Within HSE, substitutional Ta on the Nb site in TiNbWO₈ (Amm2, No. 38) (1 in 4) is found to have a substitution energy of -0.8 eV.

BeHgS₂ (Pmn2₁, No. 31) was studied in GGA-PBEsol, where its mean electron mass equals 0.21 m_e.

Within HISS, MgLaSn(100) (P4/nmm, No. 129) (18.4 Å film) is found to have a computed band gap of 0.0 eV.

Within r²SCAN, NbSe4 (P4/mcc) is found to have a density of states within about 0.2 eV of the Fermi level of 0.245 states/eV per atom.

Within GGA-PBEsol, URh₂Ge₂(100) (P4/nmm, No. 129) (4.1 Å film) (remark: not the ground state) is found to have a net moment of 0.3 μB/atom.

Substitutional Au on the Mg site in Rb₃MgH₅ (I4/mcm, No. 140) (1 in 4) was studied in r²SCAN+D3(BJ), where its net spin moment of the cell equals 1 μB and its largest spin moment on one atom equals 0.117 μB.

SrO₂(010) (Immm, No. 71) (10.9 Å film) was studied in PBEsol+D3(BJ) (remark: doubtful: it includes the strain energy of another functional's geometry), where its surface energy equals 1.1 J/m2.

Within HSE, FeCo₂Pt₅Ni₂(110) (P4/mmm, No. 123) (7.6 Å film) is found to have a computed band gap of 0.0 eV.

Substitutional Hg on the Cu site in chalcopyrite CuAlS₂ (I4̄2d, No. 122) (10% Hg) was studied in DD-RSH-CAM, where its computed widest gap near the Fermi level equals 2.285 eV, its computed gap between filled and empty levels equals 0.854 eV, its net spin moment of the cell equals 1 μB and its largest spin moment on one atom equals 0.283 μB. Experimentally, undoped CuAlS2 (I-42d) has a band gap of 3.5 eV (optical absorption and thermoreflectance).

Within GGA-PBEsol, TiNbAl₆ (C2/m, No. 12) (remark: without LO-TO splitting) is found to have a top optical phonon of 354 cm-1.

Within GGA-PBEsol, substitutional Au on the Ni site in NiCo₂Ge₂ (P6̄m2, No. 187) (1 in 6) (remark: not the ground state) is found to have a density of states within about 0.4 eV of the Fermi level of 0.924 states/eV per atom, a spin polarisation near the Fermi level of -33.46 %, a net spin moment of the cell of 6.6 μB and a largest spin moment on one atom of 1.034 μB.

Within r²SCAN, a neutral O vacancy defect in Mn₃O₄ (I4₁/a, No. 88) (28-atom cell, O-rich) is found to have a defect formation energy of 4.4 eV.

Within SevenNet-0 (machine-learned potential), Co₂Ni₂Cu₃ (R3̄m, No. 166) (remark: without LO-TO splitting) is found to have a top optical phonon of 261 cm-1.

Within DD-RSH-CAM, substitutional Rh on the Co site in AuCoS₂ (P6₃/mmc, No. 194) (1 in 8) is found to have a computed widest gap near the Fermi level of 1.641 eV and a computed gap between filled and empty levels of 1.641 eV.

CoPt₅ (P4/mmm, No. 123) was studied in r²SCAN, where its net moment equals 0.6 μB/atom.

Substitutional Ge on the B site in BaScB₂O₆ (R3̄, No. 148) (1 in 8) was studied in GGA-PBEsol, where its substitution energy equals 1.8 eV.

Zr₆CoIn₂ (P6̄2m, No. 189) was studied in HSE, where its energy of formation equals -0.2 eV/atom.

Substitutional Sn on the In site (site 1 of 2) in In₃Te₄ (R3̄m, No. 166) (1 in 12) was studied in r²SCAN+D3(BJ), where its lattice constant a equals 4.287 Å, its mean distance from the doped site to its 6 nearest neighbours equals 3.063 Å and its change in volume per atom equals 0.562 %.

ScTa₄Fe₅(101) (P4/mmm, No. 123) (8.9 Å film) was studied in HSE, where its net moment equals 0.7 μB/atom.

Neutral C on the Mo site in Ta₂MoSi₂C₅ (P3m1, No. 156) (40-atom cell) was studied in GGA-PBEsol, where its density of states within about 0.4 eV of the Fermi level equals 0.374 states/eV per atom.

KLuO₂(112̄0) (R3̄m, No. 166) (10.1 Å film) was studied in r²SCAN+D3(BJ)-ATM, where its computed band gap equals 2.7 eV.

AgPt₃AlGa (Pmc2₁, No. 26) was studied in SevenNet-l3i5 (machine-learned potential), where its elastic Debye temperature equals 208.0 K.

A sheet of HfZrSnSe6 (R3) (1 layer) was studied in rVV10, where its cleavage energy equals 0.4 J/m2.

The (11-20) surface of V2Ru3Ge2 (R3m) (8.3 Å film) was studied in GGA-PBEsol, where its computed band gap equals 0.0 eV.